Calculated properties

formula & space group & functional & volume [Å³ per atom] & measured \\
\hline
TiBrCl & Cm & PET-OMat-S+D3(BJ) (machine-learned potential) & 20.8 & - \\
LaYFe2CSi2 & Cm & PET-OMat-S (machine-learned potential) & 16.5 & - \\
Heusler TiPd₂Al & - & SevenNet-l3i5 (machine-learned potential) & 15.3 & - \\
Nb₄Co₃Rh & Fmm2 & r2SCAN+rVV10 & 14.3 & - \\
HfNiGe & P6₃mc & SevenNet-0 (machine-learned potential) & 15.7 & - \\
NiPtCu₁₂ & P1̄ & HSE12s & 12.2 & - \\
Na₂H₂Cl₃F & Pm & PET-MAD-S 1.6+D3(BJ) (machine-learned potential) & 18.2 & - \\
TiS2 & C2/m & DFT (LDA) & 17.7 & TiS2 (P-3m1): volume 18.96 Å³/atom (diffraction) \\
Cu₂In₂SiGeSe₈ & C2 & DFT (r2SCAN) & 25.5 & - \\
Cs₂AgAuCl₂F₄ & Fmmm & SevenNet-l3i5+D3(BJ) (machine-learned potential) & 23.7 & - \\
Li₄Sn₂SO₅ & Cm & DFT (PBEsol) & 13.3 & - \\
Hf3C & P6322 & SCAN & 17.7 & - \\